Calculated properties

With DFT-HSE06, we obtain for Hf2ZrGeO8 in I-42m, tetragonal a computed bandgap energy of 6.0 eV.
With DFT-r2SCAN, we obtain for Nb2S3 in P21/m a computed bandgap energy of 0.0 eV.
With DFT-HSE06, we obtain for LiCd2InSe4 in Pmn21 a computed bandgap energy of 2.1 eV.
When TlBiP2S6 (P21) is measured, the band gap is 1.81 eV (optical). Calculations on TlBiP2S6 in P2_1, monoclinic with DFT-HSE06 yield a computed bandgap energy of 2.5 eV.
Calculations on pyrochlore-type In2Si2O7 with DFT-HSE06 yield a computed bandgap energy of 3.7 eV.
Calculations on LuY3Bi8Ta4O28 in P2/m, monoclinic with r2SCANh yield a computed bandgap energy of 3.5 eV.
Calculations on MgPd in P4/mmm, tetragonal with DFT-r2SCAN yield a computed bandgap energy of 0.0 eV.
Calculations on SrIn2Se4 in Fddd, orthorhombic with DFT-HSE06 yield a computed bandgap energy of 2.5 eV.
With G0W0 with spin-orbit coupling, we obtain for CsLaCdTe3 in Cmcm, orthorhombic a computed bandgap energy of 2.6 eV.
With DFT-HSE06, we obtain for Bi4Te5S in Cm a computed bandgap energy of 0.7 eV.
With r2SCANh, we obtain for SiTe8Se7O32 in P1, triclinic a computed bandgap energy of 4.2 eV.
Calculations on Bi3RuO7 in C222_1, orthorhombic with DFT-HSE06 yield a computed bandgap energy of 1.1 eV.
Calculations on Sr16LaY7Ta8O48 in I4/m with DFT-HSE06 yield a computed bandgap energy of 5.3 eV.
With r2SCANh, we obtain for Lu6In5RhO18 in Cm, monoclinic a computed bandgap energy of 2.0 eV.
With DD-r2SCANH with spin-orbit coupling, we obtain for Ag2BeSiTe4 in I-4 a computed bandgap energy of 1.6 eV.
Calculations on Ba3CeRu2O9 in P63/mmc with DFT-r2SCAN yield a computed bandgap energy of 0.2 eV.
With DFT (LDA), we obtain for YTa3N6 in P21/m a computed bandgap energy of 0.4 eV.
Calculations on AsTeSe in C2/m with DFT-HSE06 yield a computed bandgap energy of 0.4 eV.
Calculations on CsBiF6 in R-3, rhombohedral with DFT-r2SCAN yield a computed bandgap energy of 4.0 eV.
With DFT-HSE06, we obtain for Hg3Te2S in Imm2, orthorhombic a computed bandgap energy of 0.0 eV.
Calculations on LuBi2O4Br in P4/mmm, tetragonal with DFT-HSE06 yield a computed bandgap energy of 2.4 eV.
Calculations on ordered Sc4.5In1.5N in P-3m1, trigonal with r2SCAN+rVV10 yield a computed bandgap energy of 0.0 eV.
With an optimally tuned hybrid with spin-orbit coupling, we obtain for Ba3Sn2O7 in I4/mmm, tetragonal a computed bandgap energy of 4.2 eV.
With DD-r2SCANH with spin-orbit coupling, we obtain for RbLaW2O8 in C2/m a computed bandgap energy of 6.3 eV.